{"compound": "H2AlCl5", "space_group": "P1", "method": "DFT-LDA", "remark": "without LO-TO splitting", "highest Γ-point phonon frequency [cm⁻¹]": 2317}
{"compound": "TaPd", "space_group": "P4/nmm", "system": "-1.6% uniaxial strain along [100]", "method": "HISS", "remark": "without LO-TO splitting", "highest Γ-point phonon frequency [cm⁻¹]": 214}
{"compound": "KCdSbCl₆", "space_group": "No. 149", "system": "(0001) plane strained biaxially by -3%, remaining dimensions unchanged", "method": "optPBE-vdW", "remark": "without LO-TO splitting", "highest Γ-point phonon frequency [cm⁻¹]": 253}
{"compound": "YPdSi₂", "space_group": "No. 166", "method": "MACE-MPA-0 (machine-learned potential)", "remark": "without LO-TO splitting", "highest Γ-point phonon frequency [cm⁻¹]": 312}
{"compound": "W2N", "space_group": "P63/mmc", "method": "HSE06 hybrid DFT", "remark": "without LO-TO splitting", "highest Γ-point phonon frequency [cm⁻¹]": 603}
{"compound": "Cd₃HgSTe₃", "space_group": "No. 156", "system": "-0.5% [112̄0] uniaxial strain", "method": "SOGGA11", "remark": "without LO-TO splitting", "highest Γ-point phonon frequency [cm⁻¹]": 256}
{"compound": "Mg6GeO8", "space_group": "Fm-3m", "method": "r2SCAN meta-GGA", "remark": "without LO-TO splitting", "highest Γ-point phonon frequency [cm⁻¹]": 630}
{"compound": "In₆PSb₅", "space_group": "No. 21", "system": "external pressure of 2 GPa", "method": "GGA-PBEsol", "remark": "without LO-TO splitting", "highest Γ-point phonon frequency [cm⁻¹]": 302}
{"compound": "GeO₂", "space_group": "No. 141", "measured": "GeO2 (rutile-type, P42/mnm): highest zone-centre phonon 873 cm⁻¹ (300 K, micro-Raman spectroscopy)", "method": "HSE06 hybrid DFT", "remark": "without LO-TO splitting", "highest Γ-point phonon frequency [cm⁻¹]": 837}
{"compound": "LaSc2In3", "space_group": "P4/mmm", "method": "r2SCAN meta-GGA", "remark": "without LO-TO splitting", "highest Γ-point phonon frequency [cm⁻¹]": 197}
{"compound": "Ca₂SnSe₂S", "space_group": "No. 44", "method": "r2SCAN meta-GGA", "remark": "without LO-TO splitting", "highest Γ-point phonon frequency [cm⁻¹]": 213}
{"compound": "LuSb₂O₄Cl", "space_group": "No. 123", "method": "MACE-MPA-0 (machine-learned potential)", "remark": "without LO-TO splitting", "highest Γ-point phonon frequency [cm⁻¹]": 555}
{"compound": "Cd2Zn2SeTe3", "space_group": "R3m", "method": "PET-OMAD-S (machine-learned potential)", "remark": "without LO-TO splitting", "highest Γ-point phonon frequency [cm⁻¹]": 194}
{"compound": "SbSeCl", "space_group": "No. 156", "method": "rev-vdW-DF2", "remark": "without LO-TO splitting", "highest Γ-point phonon frequency [cm⁻¹]": 219}
{"compound": "HfPd₂Ag", "space_group": "No. 139", "system": "using the HfPd₂Cu cell parameters", "method": "PET-OMat-S (machine-learned potential)", "remark": "without LO-TO splitting", "highest Γ-point phonon frequency [cm⁻¹]": 206}
{"compound": "Ni₂Cd₃", "space_group": "No. 164", "method": "r2SCAN meta-GGA", "remark": "without LO-TO splitting", "highest Γ-point phonon frequency [cm⁻¹]": 210}
{"compound": "Sr4Sb2O", "space_group": "I4mm", "system": "+1.2% biaxial strain in the (001) plane", "method": "r2SCAN meta-GGA", "remark": "without LO-TO splitting", "highest Γ-point phonon frequency [cm⁻¹]": 280}
{"compound": "In₅GaSb₆", "space_group": "No. 156", "method": "GGA-PBEsol", "remark": "without LO-TO splitting", "highest Γ-point phonon frequency [cm⁻¹]": 198}
{"compound": "Cu₂HgPbS₄", "space_group": "No. 121", "system": "external pressure of 3 GPa", "method": "SevenNet-0 (machine-learned potential)", "remark": "without LO-TO splitting", "highest Γ-point phonon frequency [cm⁻¹]": 278}
{"compound": "In₃GaP₄", "space_group": "No. 6", "method": "GGA-PBEsol", "remark": "without LO-TO splitting", "highest Γ-point phonon frequency [cm⁻¹]": 350}
{"compound": "CaAgCdSi₂", "space_group": "No. 119", "method": "HISS", "remark": "without LO-TO splitting", "highest Γ-point phonon frequency [cm⁻¹]": 484}
{"compound": "HfPt₂Au", "space_group": "No. 139", "system": "under biaxial strain of -0.5% in the (001) plane", "method": "PET-MAD-S 1.6 (machine-learned potential)", "remark": "without LO-TO splitting", "highest Γ-point phonon frequency [cm⁻¹]": 144}
{"compound": "W₂GeP", "space_group": "No. 99", "method": "DFT-LDA", "remark": "without LO-TO splitting", "highest Γ-point phonon frequency [cm⁻¹]": 322}
{"compound": "Cs₂K₂ZnSb₂", "space_group": "No. 166", "method": "DFT-LDA", "remark": "without LO-TO splitting", "highest Γ-point phonon frequency [cm⁻¹]": 291}